Within PBEsol, Na2ScGaS4 (I-4, No. 82) is found to have an average volume per atom of 24.3 Å3/atom. Within PBEsol, Cs2MoOF5 (I4mm, No. 107) is found to have a CBM effective mass of 4.96 m0. MgZnRh2N2 (P4/mmm, No. 123) was studied in HSE12s, where its near-Fermi-level density of states (DOS, window half-width ≈ 0.2 eV) equals 0.491 states/eV per atom, its arithmetic mean of the Voigt and Reuss shear moduli equals 71.47 GPa, its Young's modulus (Voigt–Reuss–Hill average) equals 188.5 GPa, its elastic tensor component C11 equals 205.4 GPa, its elastic tensor component C12 equals 90.18 GPa and its elastic tensor component C13 equals 149.6 GPa. B4 MgSe ((10-10) biaxial strain, ε = -3%) was studied in r2SCAN, where its lowest zone-centre optic mode frequency (negative when imaginary) equals 56.91 cm⁻¹. Sc2AuIn (P4/mmm, No. 123) was studied in LDA, where its near-Fermi-level density of states (DOS, window half-width ≈ 0.2 eV) equals 0.830 states/eV per atom. HgSb2S2Cl2 (C2/m, No. 12) (constrained to the HgSb2Se2Cl2 lattice) was studied in PBEsol+D3, where its calculated bandgap energy equals 1.04 eV. inverse perovskite Ti3InN (+3% uniaxial deformation along [001]) was studied in LDA (remark: without LO-TO splitting), where its maximum zone-center phonon frequency (no LO-TO splitting) equals 647 cm⁻¹. Rh2In3 (P-3m1, No. 164) was studied in PET-OMat-S (machine-learned potential) (remark: without LO-TO splitting), where its maximum zone-center phonon frequency (no LO-TO splitting) equals 186 cm⁻¹. Within r2SCAN, Sc4TiVPt6 (C2/m, No. 12) is found to have a calculated bandgap energy of 0.00 eV. Within PET-MAD-S 1.6+D3(BJ) (machine-learned potential), Rb4SSe (P4/mmm, No. 123) is found to have an enthalpy of formation of -1.29 eV per atom. Within LDA, IrPt2Pd (P4/mmm, No. 123) (constrained to the CoPt2Pd lattice) is found to have a mean Fermi speed of 3.261 10⁵ m/s. MgCN2 (R-3m) (-1.6% uniaxial strain along [11-20]) was studied in HSE06, where its c equals 14.13 Å, its crystallographic density D_x equals 2.478 g/cm^3, its average distance from each atom to its closest neighbor equals 1.462 Å, its min. N–1NN distance equals 1.221 Å, its distance from nitrogen to the furthest atom in its first coordination sphere equals 1.221 Å and its mean transverse strain ε_trans equals 0.318 %. In the lab, unstrained MgCN2 (R-3m) shows a = 3.273, c = 14.128 Å (powder X-ray diffraction). Ti2Bi (I4/mmm, No. 139) ((100) biaxial strain, ε = +3%) was studied in LDA, where its calculated bandgap energy equals 0.00 eV. AcLaTl2Se4 (P2/m, No. 10) was studied in LAK, where its harmonic mean of the directional hole effective masses equals 0.383 m0. ZrTiGe2O8 (Immm, No. 71) (under an applied pressure of 10 GPa) was studied in HSE06, where its calculated bandgap energy equals 3.28 eV. MgHg3S2Te2 (R3m, No. 160) ((0001) biaxial strain, ε = -2%) was studied in PBEsol, where its lowest zone-centre optic mode frequency (negative when imaginary) equals 16.22 cm⁻¹. Hg5BeSe2Te4 (P3m1, No. 156) was studied in MACE-MPA-0 (machine-learned potential), where its elastic tensor component C44 equals 13.43 GPa, its ν_VRH equals 0.334, its longitudinal wave velocity of the polycrystalline aggregate equals 2.864 km/s, its transverse elastic wave velocity in the polycrystal equals 1.430 km/s and its Debye characteristic temperature from elastic data equals 149.7 K. PbBiVO5 (P-1) was studied in r2SCAN, where its static dielectric constant equals 25.0. NiAuSn (I4/mmm) (-1.5% uniaxial strain along [100]) was studied in PBEsol, where its average volume per atom equals 16.9 Å3/atom. Within HSE06, B2 TiCo (Pm-3m, No. 221) ((110) biaxial strain, ε = +3%) (remark: doubtful) is found to have a near-Fermi-level density of states (DOS, window half-width ≈ 0.2 eV) of 0.307 states/eV per atom, a degree of spin polarisation around E_F of 56.37 % and a max. atomic spin moment m_s of 1.745 Bohr magnetons. ScSb3Se4TeS (Pm) was studied in LDA, where its enthalpy of formation equals -0.57 eV per atom. Within rev-vdW-DF2, SiBr4 (I-42m, No. 121) is found to have a lowest zone-centre optic mode frequency (negative when imaginary) of 40.26 cm⁻¹. Within HSE06, Mg2Au4Se5S3 (P1, No. 1) is found to have a crystallographic density D_x of 7.437 g/cm^3, an average distance from each atom to its closest neighbor of 2.434 Å, a lattice parameter a of 6.894 Å, a cell length b of 6.914 Å, a c of 7.854 Å and an average bond length from Se to its 2 closest atoms of 2.480 Å. CoPt3Al4 (R3, No. 146) (under an applied pressure of 6 GPa) was studied in r2SCAN+rVV10, where its near-Fermi-level density of states (DOS, window half-width ≈ 0.2 eV) equals 0.565 states/eV per atom. Within HSE06, WF3 (C2/m) (+1.6% biaxial strain in the (001) plane) is found to have a calculated minimum direct band gap of 1.101 eV. Within PET-MAD-S 1.6 (machine-learned potential), TaNb2Mo (Immm, No. 71) (remark: without LO-TO splitting) is found to have a maximum zone-center phonon frequency (no LO-TO splitting) of 188 cm⁻¹. PtNiSi (P3m1, No. 156) was studied in PBEsol, where its product of resistivity and electron mean free path in the ab plane equals 11.33 10⁻¹⁶ Ω m², its ρλ product along [001] equals 10.74 10⁻¹⁶ Ω m², its ν_VRH equals 0.355, its longitudinal wave velocity of the polycrystalline aggregate equals 4.763 km/s, its transverse elastic wave velocity in the polycrystal equals 2.260 km/s and its Debye characteristic temperature from elastic data equals 320.4 K. NbCoGa2 (P4/mmm, No. 123) was studied in HSE06, where its lowest zone-centre optic mode frequency (negative when imaginary) equals 113.8 cm⁻¹. Ca2LaNbO6 (R3, No. 146) ((0001) biaxial strain, ε = -2%) was studied in PBEsol, where its energy relative to the unstrained structure equals 8.909 meV per atom and its average in-plane stress (tensile positive) equals -5.085 GPa. Within PBEsol, Mg2Te3O (P21, No. 4) (remark: doubtful) is found to have a relative permittivity ε_r (electronic contribution, averaged over directions) of 10.43 and a long-wavelength refractive index n_∞ averaged over polarisation directions of 3.230. TaAg2 (Cmcm) was studied in EAM (force field), where its lowest zone-centre optic mode frequency (negative when imaginary) equals -27.15 cm⁻¹. ThO2 (Fm-3m) (-1.5% uniaxial strain along [111]) was studied in PBEsol, where its energy relative to the unstrained structure equals 2.264 meV per atom and its stress along the uniaxial loading direction (positive for tension) equals -3.249 GPa.